First-principles data

Compound	Space group	System	Functional	Result	experimental value
antiperovskite Sr$_{3}$NBi	-	arsenic at the nitrogen position (AsN), substitution level 1/7	GW (G₀W₀@r2SCAN)	calculated width of the largest electronic gap close to E$_{F}$ 0.517 eV; calculated gap between the highest occupied and lowest unoccupied levels 0.517 eV	undoped Sr3NBi (Pm-3m): band gap 0.89 eV (powder, diffuse reflectance)
K2ScSbTe4	P2/m	-	LDA	hole conductivity effective mass (directional harmonic mean) 0.445 m_e	-